Calculated properties

We ran rev-vdW-DF2 on Mo6SbS8 (R-3) (under biaxial strain of +1.5% in the (0001) plane) and found that its calculated Eg is 0.00 eV.
When HgBa2B2O6 (R-3m) (under an applied pressure of 7.5 GPa) is calculated with GGA-PBE, the calculated Eg is 1.93 eV.
When HfPbO2S (Pmm2) (under an applied pressure of 16 GPa) is calculated with HSE06@PBE, the calculated Eg is 1.66 eV.
When SnGe2Si3N8 (Pm) (under biaxial strain of +1.2% in the (001) plane) is calculated with HSE06@PBE, the calculated Eg is 3.91 eV.
We ran PBE+D3(BJ) on W3VS8 (P-6m2) (-1.5% biaxial strain in the (0001) plane) and found that its calculated Eg is 0.00 eV.
We ran GW (G₀W₀@PBE) on 3R-MoSSe (R3m) and found that its calculated Eg is 0.96 eV. When MoSSe (P3m1) is measured, the band gap is 1.96 eV (film, 1 layer, 13 K, scanning tunnelling spectroscopy).
We ran HSE06@PBE on cubic perovskite ZnRbF3 (Pm-3m) and found that its calculated Eg is 6.32 eV.
When ZnMg2O3 (P-3m1) (-3% [0001] uniaxial strain, lateral dimensions fixed) is calculated with GW (G₀W₀@PBE), the calculated Eg is 5.37 eV.
When MoTi2Al (Fm-3m) is calculated with PW91, the calculated Eg is 0.00 eV.
We ran GW (G₀W₀@LDA) on SnO2 (P42/nmc) and found that its calculated Eg is 1.61 eV. Experiment gives SnO2 (phase not stated) a band gap of 3.5 eV (approximate value, undoped n-type).
We ran HSE06@PBE on Zr7Ba2O16 (R-3) and found that its calculated Eg is 5.71 eV.
When Ga5AlN6 (P3m1) is calculated with r²SCAN, the calculated Eg is 2.61 eV.
When B2NAs (Imm2) (fixed B2NP cell) is calculated with r²SCAN, the calculated Eg is 0.00 eV.
When LiGaCl4 (C2/m) (-3% uniaxial strain along [010]) is calculated with HSE06@PBE, the calculated Eg is 4.42 eV.
When zinc-blende AlAs (F-43m) (under uniaxial strain of -0.75% in the [111] direction) is calculated with HSE06@PBE, the calculated Eg is 2.04 eV. In the lab, unstrained AlAs (zinc blende, F-43m) shows a band gap of 2.2 eV (300 K).
When TaNbO5 (P2/m) (-0.5% biaxial strain in the (100) plane) is calculated with r²SCAN, the calculated Eg is 2.27 eV.
We ran r²SCAN on Cu2ThGe2 (I4/mmm) (fixed ThPt2Ge2 cell) and found that its calculated Eg is 0.00 eV.
We ran GLLB-SC on Cd3SeTe2 (Imm2) and found that its calculated Eg is 1.27 eV.
We ran GLLB-SC on TaAlO4 (Cmmm) (under +5.4% shear between [100] and [001]) and found that its calculated Eg is 4.10 eV.
We ran GGA-PBE on Co4CuPd (P4/mmm) and found that its calculated Eg is 0.00 eV.
When SnGe (Pm) (under +3.38% shear between [010] and [001]) is calculated with vdW-DF-cx, the calculated Eg is 0.00 eV.
When a sheet of Sc2C2IBr (on the lattice of Y2C2IBr) is calculated with GGA-PBEsol, the calculated Eg is 0.00 eV.
When 2H-CuInO2 (P63/mmc) is calculated with WC, the calculated Eg is 0.35 eV.
We ran revPBE on ZrMg4N4 (P-43m) and found that its calculated Eg is 2.60 eV.